Calculated properties

MACE-MPA-0 (machine-learned potential) run on paramontroseite VO₂ (space group No. 62), -1% equibiaxial strain in (001) finished: V/N = 11.3 Å3/atom; vs measured: unstrained VO2 (Pnma): volume = 11.21 Å³/atom (diffraction)
GFN1-xTB (tight binding) run on monoclinic ordered Si₀.₅Sn₀.₅ (space group No. 8) finished: V/N = 26.8 Å3/atom
PET-OMAD-S (machine-learned potential) run on BaAg2Sn2 (space group I4/mmm), +1.5% biaxial strain in the (100) plane finished: V/N = 26.5 Å3/atom; vs measured: unstrained BaAg2Sn2 (I4/mmm): volume = 26.26 Å³/atom (diffraction)
HISS run on hexagonal GaHf₂N (space group No. 194), uniaxial strain ∥ [11̄00]: +1.5% finished: V/N = 15.4 Å3/atom
GAM run on tetragonal MgSe (space group No. 136), +0.8% equibiaxial strain in (100) finished: V/N = 28.9 Å3/atom
SevenNet-0 (machine-learned potential) run on hexagonal Ga₃CuSr₂ (space group No. 187) finished: V/N = 25.4 Å3/atom
rVV10 run on rhombohedral GeSb₂Te₄ (space group No. 160), -1% equibiaxial strain in (0001) finished: V/N = 32.9 Å3/atom
r²SCAN run on tetragonal ReVAs (space group No. 129) finished: V/N = 15.6 Å3/atom
GGA-PBEsol run on FrCsRhF5 (space group Pmmm) finished: V/N = 22.0 Å3/atom
HISS run on orthorhombic Mg₃Sr₂O₅ (space group No. 71), uniaxial strain ∥ [001]: +0.8% finished: V/N = 12.8 Å3/atom
SevenNet-l3i5 (machine-learned potential) run on tI16-B₂CO, under 2.5 GPa pressure finished: V/N = 6.2 Å3/atom
HSE run on Rb4SnP2 (space group R-3m) finished: V/N = 41.9 Å3/atom
HSEsol run on monoclinic SnCu₂MgTe₃Se (space group No. 8) finished: V/N = 27.7 Å3/atom
PET-OMat-S+D3(BJ) (machine-learned potential) run on monoclinic PtSeSO₈ (space group No. 8), -1.6% equibiaxial strain in (010) finished: V/N = 14.0 Å3/atom
HSE run on monoclinic AlB₂As₃ (space group No. 8) finished: V/N = 16.5 Å3/atom
GGA-PBEsol run on tetragonal ZnLiSbO₄ (space group No. 82) finished: V/N = 13.9 Å3/atom